Calculated properties

Ag3Sn, (100) thin film, approx. thickness 7 Å, Pd instead of the outermost Ag | PBEsol | vacuum work function 4.63 eV
CoPtNi in No. 156, (11-20) slab, 5.2 Å thick film | PBEsol | vacuum work function 4.86 eV
orthorhombic dinickel germanide, (001) slab, 10.9 Å thick film | PBE | vacuum work function 4.51 eV
rock salt columbium carbide, (110) slab, 9.4 Å thick film | PBEsol | vacuum work function 3.90 eV [measured: NbC (Fm-3m): work function 4.02 eV (298 K)]
Ni3Sn2Sb2 in C2/m, (001) surface, 10.4 Å film | PBE | vacuum work function 4.39 eV
InSc2N3 in No. 164, (10-10) slab, 5.6 Å thick film | LDA | vacuum work function 3.03 eV
ordered Ta0.5Nb0.5P in No. 7, (010) slab, 4.7 Å thick film | PBEsol | vacuum work function 4.75 eV
Mo2As2O in R-3m, (0001) surface, 18.9 Å film | PBE | vacuum work function 4.52 eV
zinc-blende GaBi in F-43m, (110) surface, 6.7 Å film | RPBE | vacuum work function 4.04 eV
NbGeCSi in P3m1, (11-20) surface, 7.3 Å film | PBE | vacuum work function 3.73 eV
PbSn4Se5 in No. 139, (100) slab, 6.3 Å thick film | r2SCAN+rVV10 | vacuum work function 4.32 eV
Ti2HfCN2 in No. 44, (010) slab, 8.7 Å thick film | PBEsol | vacuum work function 3.05 eV
hexagonal nickel sulphide, (11-20) slab, 6.8 Å thick film | PBEsol | vacuum work function 5.01 eV
MnP-type iridium monosilicide, (001) slab, 12.5 Å thick film | PBEsol | vacuum work function 4.85 eV [measured: IrSi (Pnma): work function 5.08 eV (photoemission in UHV)]
zirconium(IV) telluride (ZrTe2) in No. 164, atomically thin sheet, 3L | r2SCAN+D3(BJ)+SOC | vacuum work function 4.94 eV
beta-iron monoboride in No. 62, (001) slab, 6.0 Å thick film | PBE | vacuum work function 4.66 eV [measured: FeB (Pnma): work function 3.6 eV]
lonsdaleite-type elemental tin, (0001) slab, film thickness: 15.4 Å, termination: H | r2SCAN+D3(BJ) | vacuum work function 4.60 eV
fluorite-type nickel disilicide, (110) slab, 3.8 Å thick film | PBE | vacuum work function 4.32 eV [measured: NiSi2 (Fm-3m): work function 5.03 eV]
hexagonal tungsten silicide in No. 180, (0001) slab, 8.8 Å thick film | r2SCAN (remark: doubtful) | vacuum work function 4.19 eV [measured: WSi2 (I4/mmm): work function 4.62 eV]
CrP, (100) film, about 8 Å thick | PBE | vacuum work function 4.89 eV
HfTiGeSi3 in No. 5, (100) slab, 4.3 Å thick film | PBE | vacuum work function 4.22 eV
CrB-type calcium monosilicide, (001) slab, 13.5 Å thick film | LDA | vacuum work function 3.46 eV
ZrTaCN in R3m, (11-20) surface, 4.8 Å film | MS2 | vacuum work function 3.64 eV
Zr3N2 in R-3c, (0001) surface, 10.5 Å film | PBE | vacuum work function 4.41 eV